Q: What does DFT-HSE06 give for Mg3BN3 (P6_3/mmc, hexagonal)?
A: The theoretical widest band gap in the vicinity of the Fermi level is 2.598 eV and the theoretical energy gap between occupied and unoccupied states is 2.598 eV.

Q: What does DFT (LDA) give for Ag2SrTe2 (I4/mmm, tetragonal)?
A: The theoretical widest band gap in the vicinity of the Fermi level is 0.441 eV and the theoretical energy gap between occupied and unoccupied states is 0.441 eV.

Q: What does TPSSh give for monazite-type CaSeO4 (P21/c)?
A: The theoretical widest band gap in the vicinity of the Fermi level is 5.255 eV and the theoretical energy gap between occupied and unoccupied states is 5.255 eV.

Q: What does DFT-HSE06 give for As substituting for O (site 3 of 8) in BaHf2O5 (C2/m) (1 in 30)?
A: The theoretical widest band gap in the vicinity of the Fermi level is 1.992 eV, the theoretical energy gap between occupied and unoccupied states is 1.992 eV, the net μ_spin per cell is 1 μB and the largest local spin magnetic moment μ_spin is 0.424 μB.

Task: estimate the r²SCAN+rVV10 result for a substitutional Ca impurity at the Sn site (CaSn) in 4H-SnS2 (1 out of 8).
Answer: theoretical widest band gap in the vicinity of the Fermi level 1.011 eV and theoretical energy gap between occupied and unoccupied states 0.000 eV
In the lab, undoped SnS2 (4-layer polytype, P63mc) shows a band gap of 2.22 eV (optical absorption).

Q: What does DFT-HSE06 give for a substitutional Ti impurity at the Sc site (TiSc) in ScK3Cl6 (R-3, rhombohedral) (1 out of 4)?
A: The theoretical widest band gap in the vicinity of the Fermi level is 2.877 eV, the theoretical energy gap between occupied and unoccupied states is 2.877 eV, the net μ_spin per cell is 1 μB and the largest local spin magnetic moment μ_spin is 0.881 μB.

Q: What does TPSSh give for In2Sc3Y2N7 (R3m, rhombohedral)?
A: The theoretical widest band gap in the vicinity of the Fermi level is 1.371 eV and the theoretical energy gap between occupied and unoccupied states is 1.371 eV.

Task: estimate the DFT-HSE06 result for a neutral Al-on-Ga antisite (AlGa) in Al2GaScN4 (Cmmm, orthorhombic) (32 atoms per supercell).
Answer: theoretical widest band gap in the vicinity of the Fermi level 3.364 eV and theoretical energy gap between occupied and unoccupied states 3.364 eV

Q: What does DFT-HSE06 give for ilmenite-type LiNbO3 (R-3)?
A: The theoretical widest band gap in the vicinity of the Fermi level is 5.612 eV and the theoretical energy gap between occupied and unoccupied states is 5.612 eV.
When LiNbO3 (trigonal, R3c) is measured, the band gap is 4.2 eV (single crystal).

Q: What does DFT-r2SCAN give for B4PAsSb2 (I-42m)?
A: The theoretical widest band gap in the vicinity of the Fermi level is 0.846 eV and the theoretical energy gap between occupied and unoccupied states is 0.846 eV.

Q: What does r²SCANh give for the neutral F vacancy (VF) (site 1 of 2) in Fr2AsOF5 (I4mm, tetragonal) (36 atoms per supercell) (remark: doubtful)?
A: The theoretical widest band gap in the vicinity of the Fermi level is 2.409 eV.

Q: What does optB88-vdW give for CsCuZnSe2 (Cmme)?
A: The theoretical widest band gap in the vicinity of the Fermi level is 1.779 eV and the theoretical energy gap between occupied and unoccupied states is 1.779 eV.